DFT results

crystal & space group & system & method & remark & result & experiment \\
\hline
NaMn2SbTe & No. 107 & - & r²SCAN & - & magnetic moment per atom 0.00 μB per atom & - \\
EuAg4Sb2 & No. 166 & - & r²SCAN & - & calculated band gap 0.00 eV & - \\
Cs4CuO4 & C2/m & - & GGA-PBE & - & D_calc 4.74 g/cm3; energy relative to the most stable decomposition products 63 meV per atom; cohesive energy (E_coh) 3.03 eV per atom & - \\
LaRhTe & No. 186 & - & r²SCAN & - & D_calc 8.33 g/cm3; energy relative to the most stable decomposition products 12 meV per atom; cohesive energy (E_coh) 5.16 eV per atom; D(EF) 0.187 per eV per atom & - \\
ThCr2Si2-type BaPd2As2 & - & - & r²SCAN & - & bulk elastic modulus 72 GPa & - \\
LiNi3B2 & P6222 & - & GGA-PBE & - & magnetic moment per atom 0.00 μB per atom & - \\
CsRbNiO3 & No. 40 & - & r²SCAN & - & cell volume per atom 20.9 Å³ per atom & - \\
Ca2ZnBi2 & No. 59 & - & r²SCAN & - & cell volume per atom 29.9 Å³ per atom & - \\
La3Mn2As2F7 & Imm2 & - & r2SCAN+U & - & D_calc 5.15 g/cm3; energy relative to the most stable decomposition products 9 meV per atom & - \\
AgSbS2 & No. 5 & - & r2SCAN+rVV10 & - & calculated band gap 0.20 eV & AgSbS2 (miargyrite, monoclinic, Cc): band gap = 1.72 eV (powder, diffuse reflectance spectroscopy) \\
NaAgPb2 & No. 63 & - & r²SCAN & - & cell volume per atom 27.2 Å³ per atom & - \\
Sr2BiTaO6 & P21/c & - & r2SCAN+rVV10 & - & magnetic moment per atom 0.00 μB per atom & - \\
LiNiF3 & No. 161 & - & r2SCAN+U & - & calculated direct gap Eg^dir 5.23 eV & - \\
sarcopside-type Ni3(PO4)2 & P21/c & - & r2SCAN+U & the magnetic order is undecided & max. atomic moment 1.72 Bohr magnetons; magnetization 0.17 T; energy of the lowest non-ferromagnetic order relative to the ferromagnetic state -5 meV per magnetic atom & - \\
KBeH3 & No. 62 & temperature: 300 & PET-OMAD, anharmonic (SCPH) (on a structure that the potential relaxed and DFT didn't) & - & lowest static phonon frequency in the supercell at 300 K (SCPH, machine-learned potential) -34 cm-1; lowest static phonon frequency among unit-cell-doubling modes at 300 K from SCPH using a machine-learning interatomic potential -20 cm-1; anharmonicity metric σA (MLFF-based SCPH, T = 300 K) 0.41 & - \\
Li2Ta2CN2 & No. 186 & without spin polarization & r²SCAN & - & cell volume per atom 9.8 Å³ per atom & - \\